First-principles data

Compound & Space group & Method & Remark & Result & experimental value \\
\hline
CsGeB$_3$O$_7$ & Pna2$_1$ & HSEsol & - & average volume per atom 13.6 A^3/atom & volume 13.69 Å³/atom (293 K, diffraction) \\
CsTmZnTe$_3$ & Cmcm & SCAN & 4f levels left out & theoretical smallest direct band-gap energy E$_g$,dir 1.65 eV & - \\